Computed values

Within HSE06, a Bi substitutional on Sb in CsKAgSb (space group P2_1/m) (1 out of 8) is found to have a substitutional energy of 0.3 eV.

YAlC(110) (space group Cmcm) (6.5 Å thick film) was studied in r2SCAN+SOC, where its N(E) within ~0.2 eV of EF equals 0.293 states/eV per atom.

VTe2H (space group R3m) was studied in rVV10, where its hole conductivity effective mass (directional harmonic mean) equals 0.468 m₀, its isotropic shear modulus μ (Hill approximation) equals 21.31 GPa, its Young's modulus (Voigt–Reuss–Hill average) equals 54.84 GPa, its C11 equals 121.5 GPa and its C12 equals 47.89 GPa.

Within PBEsol, a neutral Ti-on-Ag antisite defect (site 1 of 2) in TiAu12Ag3 (space group P4/mmm) (supercell size: 32 atoms) is found to have a N(E) within ~0.4 eV of EF of 0.658 states/eV per atom, a spin polarisation of the electronic states near the Fermi level of 19.86 %, a total spin moment per cell of 2.84 μ_B and a highest spin magnetic moment among all atomic sites of 0.748 μ_B.

A neutral Se vacancy (site 2 of 4) in Hf3ZrS2Se6 (space group Cm) (36-atom cell) was studied in HSE06+D3(BJ), where its calculated largest energy gap near the Fermi level equals 1.426 eV and its calculated energy gap between occupied and unoccupied states equals 0.000 eV.

Within PBEsol, neutral O in an interstitial position in Hf2CrIn (space group P4/mmm) (32-atom supercell, referenced to the pure elements) is found to have an energy of formation of -1.9 eV.

Within r2SCAN, a neutral Ge vacancy in Co7Ge (space group Pmm2) (32-atom cell, Ge-rich) is found to have an energy of formation of 1.8 eV.

A neutral Sn interstitial in CaIn2SnTe4 (space group P2/m) (supercell size: 32 atoms) was studied in PBEsol, where its N(E) within ~0.4 eV of EF equals 0.377 states/eV per atom.

TaRu5Si4(110) (space group P4/mmm) (4.1 Å thick film) was studied in HSE06, where its N(E) within ~0.2 eV of EF equals 0.571 states/eV per atom.

ordered BAl0.5In2.5Sb2As2 (space group Imm2) was studied in PBEsol, where its E_form equals 0.1 eV per atom.

Within r2SCAN, a neutral Rh-on-Al antisite defect (site 1 of 2) in RhNiAl2 (space group P4/mmm) (supercell size: 24 atoms) is found to have an average outward relaxation of the first-neighbor shell around the defect of 0.031 Å and a largest displacement of a host atom of 0.095 Å.

Within HSE06, ordered ReSe0.5Te1.5 (space group P-1) is found to have a calculated largest energy gap near the Fermi level of 0.918 eV and a calculated energy gap between occupied and unoccupied states of 0.918 eV.

Within PBEsol, Ge2Si2C(100) (space group Imm2) (7.1 Å thick film) (remark: doubtful: the cells may differ in a second way, such as a distortion that only some of them made, so their differences needn't come from the stated change) is found to have a work function of 4.4 eV.

AgAl(100) (space group P4/mmm) (7.1 Å thick film) was studied in HSE06, where its calculated band gap equals 0.0 eV.

Cu3AsS4 (space group P-43m) was studied in mBEEF, where its N(E) within ~0.4 eV of EF equals 0.355 states/eV per atom.

lanthanum niobate(101) (space group I4_1/a) (9.7 Å thick film) was studied in HSE06, where its calculated smallest direct gap equals 5.415 eV. Experiment gives LaNbO4 (C2/c) an optical gap of 4.35 eV (from a fit that allows for excitons, at an unstated temperature, by diffuse reflectance, on a powder).